| crystal | space group | case | functional | remark | electron effective mass [m0] | experiment |
|---|---|---|---|---|---|---|
| 14H-SiC | P3m1 | +1.6% biaxial strain in the (0001) plane | GGA-PBEsol | - | 0.44 | unstrained SiC (α, P63mc): electron mass 0.6 m_e (averaged effective mass) |
| ordered Sn0.5Si0.5O2 | #216 | - | GGA-PBEsol | - | 0.49 | - |
| Al2NP | #187 | - | r2SCAN+rVV10 | - | 0.18 | - |
| Zn3SSe2 | #156 | uniaxial strain ∥ [1-100]: +0.5% | GGA-PBEsol | - | 0.12 | - |
| Rb4Si2GeCS2 | #8 | uniaxial strain ∥ [100]: +2.4% | PBEsol+D3(BJ) | - | 0.63 | - |
| ordered W0.75Mo0.25O3 | #107 | at a pressure of 2 GPa | GGA-PBEsol | doubtful | 0.23 | - |
| ordered In1.5Ga0.5O3 | #146 | - | RPBE | - | 0.18 | - |
| Ta2O5 | #25 | - | optB88-vdW | - | 0.59 | - |
| BN | #194 | under biaxial strain of +2.4% in the (0001) plane | r2SCAN meta-GGA | - | 0.57 | - |
| MnNiP2S6 | #5 | - | GGA-PBEsol | doubtful: the gap is so narrow that the bands may be inverted | 1.09 | - |
| HfSSe | - | 2D sheet, uniaxially strained by +3.2% along a shortest lattice vector | r2SCAN meta-GGA | doubtful | 0.40 | - |
| Cd2SnSiN4 | #7 | shear strain of +4.5% between the [010] and [001] directions | GGA-PBE | - | 0.13 | - |
| ordered GaSe0.625S0.375 | #156 | - | DFT-LDA | - | 0.12 | - |
| BaPb2As2O8 | #1 | under biaxial strain of -1% in the (010) plane | GGA-PBEsol | - | 0.49 | - |
| LaLuSc2O6 | #146 | - | GGA-PBEsol | - | 1.53 | - |
| ordered WSe0.25Te1.75 | #156 | uniaxial [1-100] strain of -3%, laterally clamped | rev-vdW-DF2 | - | 0.43 | - |
| Mo4S7Se | P3m1 | at 3 GPa | GLLB-SC | - | 0.58 | - |
| Cd2Zn2S3Se | #160 | uniaxial strain ∥ [0001]: +1.5% | GGA-PBEsol | - | 0.10 | - |
| ordered Sn0.75Si0.25O2 | #148 | uniaxial [11-20] strain of +3%, laterally clamped | r2SCAN meta-GGA | - | 0.19 | - |
| Ag3ScF2Cl4 | #139 | - | GGA-PBE | - | 0.58 | - |
| ScSbSe2Te | R3m | +1.5% uniaxial strain along [1-100] | PBE+D3(BJ) | doubtful | 0.57 | - |
| Ge2N2O | #36 | uniaxial strain ∥ [001]: -1.2% | PBE+D3 | - | 0.33 | - |
| CaSnO3 | #221 | using the CaTiO3 cell parameters | WC | - | 0.28 | - |
| Li2TaNbO6 | #146 | under biaxial strain of +1% in the (0001) plane | GGA-PBEsol | doubtful | 1.21 | - |
| Pb2ZrSnS6 | #8 | - | GGA-PBEsol | - | 0.80 | - |
| cubic HfO2 | - | - | GGA-PBE | - | 0.85 | - |
| gamma-CuI | F-43m | -2.25% biaxial strain in the (111) plane, other dimensions held | GFN1-xTB (tight binding) | - | 0.15 | unstrained CuI (F-43m): electron mass 0.3 m_e (quoted handbook value) |
| InGa3Se3S | #156 | uniaxial strain ∥ [0001]: +1.5% | r2SCAN+rVV10 | - | 0.16 | - |
| MoSeTe | - | 2D sheet | GGA-PBEsol | doubtful | 0.63 | - |
| AgAlO2 | #160 | at a pressure of 1.5 GPa | RPBE+D3+SOC | - | 0.32 | - |
| Pb2HfTiO6 | #38 | - | r2SCAN meta-GGA | doubtful | 1.13 | - |
| ordered Na0.6Li0.4F | #166 | uniaxial strain ∥ [0001]: +4.5% | WC | - | 0.67 | - |